Crystal	Space group	Case	Functional	Remark	Highest phonon wavenumber at q = 0 (without LO–TO splitting) [cm^-1]	experiment
IrZr2	I4/mcm	+3% [100]/[001] shear strain	DFT (PBEsol)	without LO-TO splitting	208	-
KLuPo2	P63/mmc	-	PET-MAD-S 1.6 (machine-learned potential)	without LO-TO splitting	147	-
Cu2MgSe4Si	I-42m	-	DFT (r2SCAN)	without LO-TO splitting	408	-
Al2FeRh	P4/mmm	-	MACE-MPA-0 (machine-learned potential)	without LO-TO splitting	331	-
Au2AgCu2Sn	P-4m2	-	PET-OMat-S (machine-learned potential)	without LO-TO splitting	167	-
B2 AlRh	Pm-3m	(111)-plane biaxial strain: +2%	optPBE-vdW	without LO-TO splitting	285	-
CdO6Sr2Zn3	C2	-	DFT (PBEsol)	without LO-TO splitting	614	-
wurtzite CdTe	P63mc	-	PET-OMat-S (machine-learned potential)	without LO-TO splitting	134	CdTe (F-43m): highest zone-centre phonon = 141 cm⁻¹ (Raman scattering)
As2AuGe	C2/m	(100)-plane biaxial strain: +1%	DFT (PBEsol)	without LO-TO splitting	226	-
AlAsGa3N3	Pm	-	DFT (r2SCAN)	without LO-TO splitting	591	-
Br2CaCl4SbTl	C2	-	DFT (PBEsol)	without LO-TO splitting	237	-
ScSb2Se2S2Br	C2/m	+2% uniaxial strain along [010], other dimensions held	SevenNet-0+D3(BJ) (machine-learned potential)	without LO-TO splitting	271	-
H	Pa-3	under 3 GPa pressure	r²SCAN+D3(BJ)	without LO-TO splitting	4428	H2 (P63/mmc) at ambient pressure: highest zone-centre phonon = 4150 cm⁻¹ (coherent Raman spectroscopy of the Q1(0) vibron)
Ba2InO4	I4/mmm	-	SevenNet-0 (machine-learned potential)	without LO-TO splitting	487	-
AlIn3Se4	Pm-3m	in the unit cell of AlIn3Te4	DFT (PBEsol)	without LO-TO splitting	110	-
BBaS3	P1	-	DFT (PBEsol)	without LO-TO splitting	941	-
CaAgCuSi2	I-4m2	at 1.5 GPa	DFT (PBEsol)	without LO-TO splitting	451	-
Li3Tl	Fm-3m	under 3 GPa pressure	AM05	without LO-TO splitting	412	-
Ni2Sn3	P-3m1	-	hybrid DFT (HSE06)	without LO-TO splitting	174	-
8H-CSi	P63mc	-	r²SCAN+D4	without LO-TO splitting	971	CSi (3C (zinc blende), F-43m): highest zone-centre phonon = 797.5 cm⁻¹ (292 K, FTIR reflectance)
RuW3	Pm-3n	-	DFT (PBEsol)	without LO-TO splitting	262	-
In2Si2S3O3	P1	-	DFT (r2SCAN)	without LO-TO splitting	876	-
BS3Y	C2/m	-	PET-OMAD-S (machine-learned potential)	without LO-TO splitting	689	-
C2GeSnY6	Fm-3m	-	GAM	without LO-TO splitting	435	-
rhombohedral In2S4Zn	-	(0001)-plane biaxial strain: +1%	PET-OMAD-S+D3(BJ) (machine-learned potential)	without LO-TO splitting	365	-
AuBiS2	R-3m	+1.5% biaxial strain in the (0001) plane	DFT (r2SCAN)	without LO-TO splitting	389	-
CdCl6Sr2	P-31m	under 1.5 GPa pressure	rVV10	without LO-TO splitting	214	-
CGe3Sn4	P3m1	-	DFT (PBEsol)	without LO-TO splitting	524	-
Ag3Pt	I4/mmm	-	PET-MAD-S 1.6 (machine-learned potential)	without LO-TO splitting	176	-
AlS	P63/mmc	under 3 GPa pressure	optPBE-vdW	without LO-TO splitting	505	-
Li4BaSb2	R-3m	-	DFT (PBEsol)	without LO-TO splitting	374	-
TaPd	P4/nmm	+1.6% uniaxial strain along [100], other dimensions held	SevenNet-0 (machine-learned potential)	without LO-TO splitting	181	-